BaCaSr2Zn2Bi4 in Cm, -1.5% biaxial strain parallel to (001) / PET-OMat-S (machine-learned potential) / energy relative to the unstrained cell 2.741 meV/atom / mean in-plane stress, positive in tension -0.859 GPa
VO2 in Cmcm, +1.5% biaxial strain in the (001) plane / PET-OMat-S (machine-learned potential) / volume 12.8 Å³ per atom; vs measured: unstrained VO2 (P21/c): volume 9.84 Å³/atom (diffraction)
Ta2SnTe6 in C2/m / PBEsol / density of states within about 0.2 eV of the Fermi level 0.464 states/eV per atom
Cd3Al2O6 in R3m / vdW-DF-cx / computed band gap 0.00 eV